Task: estimate the HISS result for CrSiTe3 [R-3] (+2.4% uniaxial strain along [1-100], other dimensions held).
Answer: net magnetization 0.60 μB per atom
In experiments on unstrained CrSiTe3 (R-3), the saturation moment per atom is 0.56 μB (single crystal, 2 K, vibrating sample magnetometry).

Task: estimate the DFT-r2SCAN result for MnGa [Cmcm] (+2.4% shear strain between [100] and [010]).
Answer: net magnetization 1.68 μB per atom

Q: What does DFT-r2SCAN give for Fe₃GaZn₂ [P6/mmm] (with the lattice vectors of Fe₃GaSn₂)?
A: The net magnetization is 0.00 μB per atom.

Q: What does optPBE-vdW give for V₃S₅Se [P3m1] (with the lattice vectors of Mo₃S₅Se)?
A: The net magnetization is 0.30 μB per atom.

Task: estimate the AM05 result for VCo₂ [Immm].
Answer: net magnetization 0.42 μB per atom

Task: estimate the DFT-HSE06 result for Co₅Ge [Amm2].
Answer: net magnetization 1.57 μB per atom

Task: estimate the DFT-r2SCAN result for CoSnCl₂F₄ [P-1] (remark: doubtful: it relaxed to a cell whose proportions differ from the given one's by over 8%).
Answer: net magnetization 0.38 μB per atom

Task: estimate the r2SCAN-L result for TaCo₂Ni [P4/mmm] (with the lattice vectors of TaRh₂Ni).
Answer: net magnetization 0.22 μB per atom

Q: What does DFT-r2SCAN give for FePtNi [I4mm] ((110) in-plane biaxial strain of +2.4%, no out-of-plane cell relaxation)?
A: The net magnetization is 1.42 μB per atom.

Q: What does PBEsol+SOC give for RuAg₄ [R-3m]?
A: The net magnetization is 0.17 μB per atom.

Q: What does r2SCAN+D3(BJ) give for LaBiRuAlO₆ [R3] (at 12 gigapascals)?
A: The net magnetization is 0.10 μB per atom.

Q: What does DFT-HSE06 give for FeVO₄ [F222] (with the lattice vectors of FeNbO₄)?
A: The net magnetization is 0.00 μB per atom.

Task: estimate the TM result for CuAu-I-type MnPd (-2.25% uniaxial deformation along [110]).
Answer: net magnetization 0.00 μB per atom

Q: What does HSE06+D3(BJ) give for VTe₂ [P6₃mc]?
A: The net magnetization is 0.52 μB per atom.

Task: estimate the rMS-RPBEl result for CoPdNi₂ [R3m] (+2.4% isotropic strain within the (0001) plane).
Answer: net magnetization 0.91 μB per atom

Task: estimate the PBEsol+SOC result for FeCr₂SnO₆ [R3].
Answer: net magnetization 0.20 μB per atom

Task: estimate the DFT-PBEsol result for Hf2CrMn3 [R-3m] (-1.5% uniaxial strain along [1-100]).
Answer: net magnetization 0.30 μB per atom

Task: estimate the DFT-HSE06 result for Fe5Ir [Cmmm].
Answer: net magnetization 2.62 μB per atom

Q: What does LAK give for Sr₂LuFeO₆ [Fm-3m] (remark: not the ground state)?
A: The net magnetization is 0.30 μB per atom.

Q: What does DFT-HSE06 give for LiRuBi₂O₆ [R3] (remark: not the ground state)?
A: The net magnetization is 0.30 μB per atom.

Q: What does optB86b-vdW+SOC give for Fe2B [C2/m]?
A: The net magnetization is 1.27 μB per atom.
Measurements on Fe2B (CuAl2 type, I4/mcm) find a saturation moment per atom of 1.27 μB.

Q: What does PBEsol+U give for Gd₃GaC [Pm-3m]?
A: The net magnetization is 4.26 μB per atom.

Task: estimate the DFT-PBEsol result for SrCoF₆ [R-3m] (+2.25% strain along [1-100], no Poisson relaxation).
Answer: net magnetization 0.12 μB per atom

Q: What does PBEsol+U give for AgCuF₆ [R-3] (+2.4% isotropic strain within the (11-20) plane) (remark: doubtful: a missing or small moment may come from starting with too little spin, or none)?
A: The net magnetization is 0.00 μB per atom.

Task: estimate the DFT-r2SCAN result for AuCrS2 [R-3m] (-2% biaxial strain in the (10-10) plane).
Answer: net magnetization 0.00 μB per atom

Q: What does DFT-PBEsol give for wolframite-type NiMoO₄ [P2/c] (-1% isotropic strain within the (001) plane) (remark: not the ground state)?
A: The net magnetization is 0.33 μB per atom.

Task: estimate the MS-PBEl result for La2TiInO6 [R-3].
Answer: net magnetization 0.10 μB per atom

Q: What does DFT-PBEsol give for Sc₂CoRu₂Ir [C2/m]?
A: The net magnetization is 0.08 μB per atom.

Task: estimate the r2SCAN+SOC result for CrHfAs₂ [P-3m1] (+1% isotropic strain within the (0001) plane).
Answer: net magnetization 0.00 μB per atom

Q: What does rev-vdW-DF2 give for Mn₂CoZn [P4mm] (-1.5% isotropic strain within the (100) plane)?
A: The net magnetization is 1.61 μB per atom.

Q: What does DFT (LDA) give for BaMnGe [P4/nmm] (-3% isotropic strain within the (100) plane)?
A: The net magnetization is 1.03 μB per atom.

Task: estimate the revTPSS result for Mn₂CoSn [F-43m] (-2.4% uniaxial deformation along [111]).
Answer: net magnetization 2.03 μB per atom
In experiments on unstrained Mn2CoSn (F-43m), the saturation moment per atom is 0.745 μB (polycrystal, 5 K, SQUID).